DFT results

According to HSE06, the (10-11) facet of rhombohedral Nb3N2 (R-3c, no. 167) (8.7 Å film) has an average DOS within approximately ±0.2 eV of the Fermi level of 0.226 states/eV per atom.

At the rev-vdW-DF2 level, an atomically thin sheet of monoclinic W2STe3 (Pm, no. 6) (2 layers) shows an average DOS within approximately ±0.2 eV of the Fermi level of 0.207 states/eV per atom.

According to PBEsol, the (100) facet of tetragonal SnPt2Y2 (P4/mbm, no. 127) (7.6 Å film) has an average DOS within approximately ±0.2 eV of the Fermi level of 0.611 states/eV per atom.

According to HSE06, the (110) surface of Hf4TiN5 (I4/m) (19.9 Å film) has an average DOS within approximately ±0.2 eV of the Fermi level of 0.334 states/eV per atom.

According to WC, the (110) surface of Hf3ZrFe4 (P4/mmm) (11.0 Å film) has an average DOS within approximately ±0.2 eV of the Fermi level of 0.999 states/eV per atom.

According to GAM, the (110) facet of tetragonal AlMoTaTi (P4mm, no. 99) (6.9 Å film) has an average DOS within approximately ±0.2 eV of the Fermi level of 0.995 states/eV per atom.

According to HSE06, a thin film exposing the (001) face of NbGe (about 10 Å thick, with Mn for the outermost Nb) has an average DOS within approximately ±0.2 eV of the Fermi level of 0.352 states/eV per atom, an electron spin polarization in an energy window around EF of 10.00 % and a largest local magnetic moment (spin contribution) of 4.153 Bohr magnetons.

At the r²SCAN+SOC level, the (110) facet of tetragonal Al2AgTi (P4mm, no. 99) (4.2 Å film) shows an average DOS within approximately ±0.2 eV of the Fermi level of 0.909 states/eV per atom.

According to BEEF-vdW, the (001) facet of orthorhombic MnBiO3 (Pnma, no. 62) (10.8 Å film) has an average DOS within approximately ±0.2 eV of the Fermi level of 0.095 states/eV per atom, an electron spin polarization in an energy window around EF of 100 % and a largest local magnetic moment (spin contribution) of 3.660 Bohr magnetons.

According to r²SCAN+SOC, the (100) facet of monoclinic In2CuPd8 (C2/m, no. 12) (13.3 Å film) has an average DOS within approximately ±0.2 eV of the Fermi level of 0.542 states/eV per atom.

According to rVV10, the (100) facet of tetragonal SnInZn2Ba (P4/nmm, no. 129) (9.3 Å film) (remark: doubtful) has an average DOS within approximately ±0.2 eV of the Fermi level of 0.430 states/eV per atom.

At the LDA level, a (0001) film of Ru4Co (about 11 Å thick ({111} on the underlying cubic axes), with Cu for the outermost Ru) shows an average DOS within approximately ±0.2 eV of the Fermi level of 1.247 states/eV per atom, an electron spin polarization in an energy window around EF of 7.15 % and a largest local magnetic moment (spin contribution) of 0.723 Bohr magnetons.

At the PBEsol level, the (100) facet of tetragonal ZnPt2SrGe (I-4m2, no. 119) (6.5 Å film) (remark: doubtful) shows an average DOS within approximately ±0.2 eV of the Fermi level of 0.439 states/eV per atom.

At the r²SCAN+SOC level, tetragonal W5V4Nb (P4/mmm, no. 123) shows an average DOS within approximately ±0.2 eV of the Fermi level of 0.789 states/eV per atom.

At the PBEsol level, tetragonal Ru3NbTa2 (P4/mmm, no. 123) shows an average DOS within approximately ±0.2 eV of the Fermi level of 0.744 states/eV per atom.

According to r²SCAN+rVV10, IrCoGa2 (P4/mmm) has an average DOS within approximately ±0.2 eV of the Fermi level of 0.282 states/eV per atom, an avg. Fermi velocity vF of 6.058 10⁵ m/s, an electron spin polarization in an energy window around EF of 26.95 % and a largest local magnetic moment (spin contribution) of 0.802 Bohr magnetons.

According to PBEsol, orthorhombic CuIrZr (Cmcm, no. 63) has an average DOS within approximately ±0.2 eV of the Fermi level of 0.598 states/eV per atom, an arithmetic mean of the Voigt and Reuss shear moduli of 68.31 GPa, a VRH Young's modulus of 183.3 GPa, a Poisson's ratio (Hill) of 0.342, a longitudinal wave velocity of the polycrystalline aggregate of 4.870 km/s and a speed of sound (shear waves, polycrystal) of 2.387 km/s.

When CoTiO3 (R-3) is measured, the ordered moment is 3.08 μB (for Co, at 1.5 K, by neutron diffraction, on a powder). According to PBEsol, CoTiO3 (R-3) has an average DOS within approximately ±0.2 eV of the Fermi level of 0.671 states/eV per atom, an electron spin polarization in an energy window around EF of -100 % and a largest local magnetic moment (spin contribution) of 2.509 Bohr magnetons.

At the r2SCAN level, the (001) facet of monoclinic Pd8NbTi2 (C2/m, no. 12) (12.0 Å film) shows an average DOS within approximately ±0.2 eV of the Fermi level of 0.576 states/eV per atom.

According to HISS+SOC, the (010) surface of Y2IrNi (P21/m) (4.1 Å film) (remark: doubtful) has an average DOS within approximately ±0.2 eV of the Fermi level of 0.641 states/eV per atom.

According to PBEsol, the (10-10) facet of trigonal NiPd2Te6 (P-31m, no. 162) (6.0 Å film) has an average DOS within approximately ±0.2 eV of the Fermi level of 0.485 states/eV per atom.

According to PBEsol, cubic AgYMg2 (F-43m, no. 216) has an average DOS within approximately ±0.2 eV of the Fermi level of 0.598 states/eV per atom, an avg. Fermi velocity vF of 4.122 10⁵ m/s, an arithmetic mean of the Voigt and Reuss shear moduli of 25.49 GPa, a VRH Young's modulus of 66.44 GPa, an elastic constant C11 of 74.02 GPa and an elastic constant C12 of 47.53 GPa.

At the r2SCAN level, the (110) facet of tetragonal Zn3Cu2Ag (P4/mmm, no. 123) (8.0 Å film) (remark: doubtful) shows an average DOS within approximately ±0.2 eV of the Fermi level of 0.380 states/eV per atom.

At the HSE06 level, the (010) surface of La2PtGa (P21/m) (10.8 Å film) shows an average DOS within approximately ±0.2 eV of the Fermi level of 0.714 states/eV per atom.